How well do first-principles methods describe C4H12Cl4S2Sn (P21/c)?

Volume. Calculations give 13.13 Å³/atom with r²SCAN+rVV10. Experiment gives 13.74 Å³/atom (173 K, diffraction).